According to r2SCAN+D3(BJ), Ni2CuAgC8N8 (Amm2) (remark: doubtful: two programs disagree under rVV10) has an a-axis length of 6.113 angstrom and an average distance between Cu and its 4 nearest neighbours of 1.982 angstrom.
According to r2SCAN+D3(BJ), Ti4HfS4Se6 (P3m1) has an a-axis length of 3.531 angstrom, a lattice parameter c of 29.69 angstrom, a mass density of 5.036 g/cm³, an average nearest-neighbour interatomic distance of 2.511 angstrom, a shortest Se–neighbor distance in the first coordination shell of 2.545 angstrom and a longest Se bond length in the first coordination shell of 2.624 angstrom.
According to r2SCAN, Ga3InP3As (P3m1) has an a-axis length of 3.959 angstrom, a lattice parameter c of 13.09 angstrom, a mass density of 4.596 g/cm³ and an average nearest-neighbour interatomic distance of 2.401 angstrom.
At the r2SCAN level, Ru4Nb5Hf3 (I4/mmm) (ε_[001] = -1%, uniaxial) shows an a-axis length of 4.522 angstrom, a lattice parameter c of 20.22 angstrom, a mass density of 11.28 g/cm³, an average nearest-neighbour interatomic distance of 2.790 angstrom, a shortest Nb–neighbor distance in the first coordination shell of 2.756 angstrom and a longest Nb bond length in the first coordination shell of 3.198 angstrom.
At the r2SCAN level, Cu2Pd (C2/m) shows an a-axis length of 8.022 angstrom, a unit-cell parameter b of 3.790 angstrom, a lattice parameter c of 5.193 angstrom, a mass density of 10.18 g/cm³, an average nearest-neighbour interatomic distance of 2.559 angstrom and a conventional-cell β of 105.2 degrees.
At the HSE06 level, zinc sulfide (ZnS) (P3m1) shows an a-axis length of 3.836 angstrom, a lattice parameter c of 31.34 angstrom, a mass density of 4.053 g/cm³ and an average nearest-neighbour interatomic distance of 2.349 angstrom. When ZnS (phase not stated) is measured, the density is 4 g/cm³ (powder, typical pigment grade).
According to r2SCAN, CdAuCsSe2 (Cmme) has an a-axis length of 6.778 angstrom, a unit-cell parameter b of 14.41 angstrom, a lattice parameter c of 6.439 angstrom, a mass density of 6.339 g/cm³, an average nearest-neighbour interatomic distance of 2.747 angstrom and a shortest Cd–neighbor distance in the first coordination shell of 2.705 angstrom.
At the r2SCAN level, Ba4SeTe3 (Pmmm) (at 6 GPa) shows an a-axis length of 4.692 angstrom, a unit-cell parameter b of 6.660 angstrom, a lattice parameter c of 9.421 angstrom, a mass density of 5.703 g/cm³, an average nearest-neighbour interatomic distance of 3.291 angstrom and a shortest Ba–neighbor distance in the first coordination shell of 3.239 angstrom.
According to r2SCAN, InNbHf (I4mm) has an a-axis length of 3.565 angstrom, a lattice parameter c of 9.642 angstrom, a mass density of 10.47 g/cm³ and an average nearest-neighbour interatomic distance of 2.959 angstrom.
At the r2SCAN level, CrBaF6 (R-3m) ((0001) in-plane biaxial strain of -1%) shows an a-axis length of 7.281 angstrom, a lattice parameter c of 7.140 angstrom, a mass density of 4.610 g/cm³, an average nearest-neighbour interatomic distance of 1.938 angstrom, a shortest Cr–neighbor distance in the first coordination shell of 1.823 angstrom and a longest Cr bond length in the first coordination shell of 1.823 angstrom. In the lab, unstrained CrBaF6 (R-3m) shows a = 7.328, c = 7.137 Å (diffraction).
At the HSE06 level, MgZn4Se2Te3 (I-4m2) (-2.4% uniaxial strain along [001]) shows an a-axis length of 4.307 angstrom, a lattice parameter c of 29.22 angstrom, a mass density of 5.065 g/cm³, an average nearest-neighbour interatomic distance of 2.585 angstrom, a shortest Mg–neighbor distance in the first coordination shell of 2.576 angstrom and a longest Mg bond length in the first coordination shell of 2.576 angstrom.
According to PBEsol, CuAg3Cl4 (I-42m) has an a-axis length of 5.739 angstrom, a lattice parameter c of 11.42 angstrom, a mass density of 4.670 g/cm³ and an average nearest-neighbour interatomic distance of 2.386 angstrom.